DFT results

formula, symmetry, case, theory, remark, theoretical band gap [eV], experiment
Pb3Sn3Si2, P3m1, +1% uniaxial strain along [1-100], HSE06, "doubtful: the step to a band edge, which was taken from another method's bands, may not hold here", 0.00, -
AlInScN3, P3m1, -0.5% biaxial strain in the (0001) plane, WC, -, 1.64, -
Cd2PCl, R3m, -, vdW-DF-cx, -, 0.00, -
SbAl3N2P2, Pm, at 20 GPa, GGA-PBEsol, -, 0.00, -
yttrium orthoaluminate, R-3, -, HSE03, -, 6.27, -
GeSn2N4, Pm, -, SCAN, -, 0.78, -
PbGaCa2, Amm2, -, r²SCAN, -, 0.00, -
MnPbI4, R-3m, -, PBE+D3(BJ), -, 1.33, -
CdMg2Ge3O6, Cm, -, GGA-PBE, -, 1.44, -
MgNb3, Pm-3n, +2% biaxial strain in the (001) plane, r²SCAN, -, 0.00, -
Ti2HfGeO8, Pm, -, GGA-PBE, -, 3.25, -
Ge2SiN4, Cc, -1.5% biaxial strain in the (001) plane, PBE+D3(BJ), -, 2.67, -
In3GaPAs3, Pmm2, -1.5% uniaxial strain along [100], GGA-PBEsol, -, 0.00, -
fluorite-type lanthanum dihydride, Fm-3m, started as I4/mmm, GGA-PBEsol, -, 0.00, "band gap = 0 eV (metallic, no gap)"
Ni3CoSi8, R-3m, -, BLYP, -, 0.00, -
LiSbO3, R-3, -, HSE06@PBE, -, 4.87, -
NbTaO5, P2/m, -1.2% biaxial strain in the (001) plane, r²SCAN, -, 3.23, -
ordered WSe0.5Te1.5, P3m1, -1.2% uniaxial strain along [11-20], rev-vdW-DF2, -, 0.68, -
PtCoHfSi2, Cmme, -, SCAN, -, 0.00, -
Cu2HN, R3m, -, GGA-PBE, -, 0.00, -
NaCl-type indium monotelluride, -, +0.5% biaxial strain in the (001) plane, revPBE, -, 0.00, "unstrained InTe (tetragonal TlSe-type, I4/mcm): band gap = 0.4 eV (77 K, scanning tunnelling spectroscopy)"
ordered Sc0.5Al0.5N, P4/mmm, -, HSE03, -, 1.60, -
chromium(II) iodide, -, isolated sheet, HSE06, -, 2.38, -
NbRuSr2O6, C2/m, +2% uniaxial strain along [010], GGA-PBEsol, -, 0.00, -
RuCo3Si8, Cmmm, -, r²SCAN+rVV10, -, 0.00, -
hafnium silicate, Cmmm, -, r²SCAN, -, 2.51, HfSiO4 (amorphous): band gap = 6.0 eV
ZnCdSi2O6, R3, +3% uniaxial strain along [1-100], PBE0, -, 5.52, -
GaInSSe, P-6m2, -2% uniaxial strain along [1-100], HSE06@PBE, -, 1.44, -
MoZrGeSi3, Amm2, -2.25% uniaxial strain along [100], GGA-PBE, -, 0.00, -
ordered HgSe0.5Te0.5, P3m1, "+3% uniaxial strain along [11-20], other dimensions held", HSE06, doubtful: the gap is so narrow that the bands may be crossed or inverted, 0.06, -
ordered W0.5Mo0.5S2, -, isolated sheet, GLLB-SC, -, 2.28, -
Zr3Si3N8, C2, -, HSE06@PBE, -, 2.84, -